DFT results

formula; symmetry; measured; functional; remark; result
FeCoSb4; P2/m; -; r²SCAN; -; "modulus of rigidity (G) 70.3 GPa; Young's modulus 167 GPa; Poisson's ratio 0.19; crystal density 8.19 g/cm^3; bulk modulus of elasticity 85.8 GPa; universal elastic anisotropy index 1.1"
Mn2Pt3Cu3; Pmmm; -; r²SCAN; -; DOS(E_F) 0.26 per eV per atom
CsNaPuF6; P-31c; -; r2SCAN+U; -; net spin moment 0.44 Bohr magnetons per atom
C12H10Cl2HgN2O4; P-1; volume = 11.63 Å³/atom (298 K, diffraction); r2SCAN+rVV10; -; atomic volume 10.9 Å3/atom
Mg2ZrRh; P4mm; -; r²SCAN; -; "mean Bader atomic volume of magnesium 11.2 Å3; mean Bader atomic volume of zirconium 24.5 Å3; mean Bader atomic volume of rhodium 31.2 Å3"
YMg4Pd5; P4/mmm; -; r²SCAN; -; "Im ε_inter at ħω = 0.5 eV 80; Im ε_inter at ħω = 0.75 eV 46; Im ε_inter at ħω = 1 eV 23; Im ε_inter at ħω = 1.25 eV 13; Im ε_inter at ħω = 1.5 eV 10; Im ε_inter at ħω = 2 eV 9.4"
Ti2NbGa; P4/mmm; -; r²SCAN; -; "Ti 3d partial density of states at the Fermi level per eV per Ti atom 1.20; Nb 4d partial density of states at the Fermi level per eV per Nb atom 1.10; Ga 4s partial density of states at the Fermi level per eV per Ga atom 0.016; Ga 4p partial density of states at the Fermi level per eV per Ga atom 0.52"
Sr2ScSbO6; P21/c; -; r²SCAN; -; band gap E_g neglecting spin-orbit coupling (r2SCAN) 4.54 eV
double perovskite Ba2LuSbO6; -; -; r²SCAN; -; "modulus of rigidity (G) 94.2 GPa; Young's modulus 234 GPa; Poisson's ratio 0.24; crystal density 7.57 g/cm^3; bulk modulus of elasticity 149 GPa; universal elastic anisotropy index 0.05"
PaHCl2; P63/mmc; -; r2SCAN+rVV10; -; "occupation n_3p per Cl atom 5.2; centroid of the occupied Cl 3p PDOS (E_F = 0) -6.00 eV"
C14H8Cl2O2; P2/c; -; r2SCAN+rVV10; -; "closest C–H contact distance 1.08 Å; closest C–O contact distance 1.22 Å; nearest-neighbour C–C distance 1.38 Å; closest C–Cl contact distance 1.73 Å"
EuPd3S4; Pm-3n; -; r²SCAN; metallic, and in good metals electrons carry most of the heat; "bulk-to-shear modulus ratio 2.82; v_l 4.87 km s⁻¹; shear sound velocity 2.39 km s⁻¹; Debye velocity 2.68 km s⁻¹; Debye characteristic temperature 300 K; minimum lattice thermal conductivity 0.76 W/(m K)"
Rb3FeF6; Fm-3m; -; r2SCAN+U; -; "energy above hull (E_hull) 18 meV per atom; crystal density 3.76 g/cm^3"
Li6FeF8; Immm; -; r2SCAN+U; -; calculated minimum direct band gap 3.40 eV
β′-CuZn; -; -; r²SCAN; -; "reflectance trough wavelength 490 nm; reflectance at the dip minimum 15 %"
TiTaPdAu; P4mm; -; r²SCAN; -; "occupation n_5d per Au atom 9.5; centroid of the occupied Au 5d PDOS (E_F = 0) -5.35 eV"